Simulation summary

compound; symmetry; system; functional; result; experimental value
strontium lanthanum vanadium oxide Sr2LaVO6; Cmc2_1; spin-restricted; r²SCAN; volume 16.4 A^3/atom; -
Ga4B9N9S4; R-3m; -; r²SCAN+rVV10; formation enthalpy -1.20 eV per atom; -
SbSe2Br7; P-1; -; r²SCAN+D4; formation enthalpy -0.27 eV per atom; -
sodium magnesium trifluoride (NaMgF3); Cmcm; -; the RPA on the volume (on PBEsol's orbitals); V_RPA 10.98 A^3/atom; NaMgF3 (Pnma): volume = 11.15 Å³/atom (4 K, diffraction)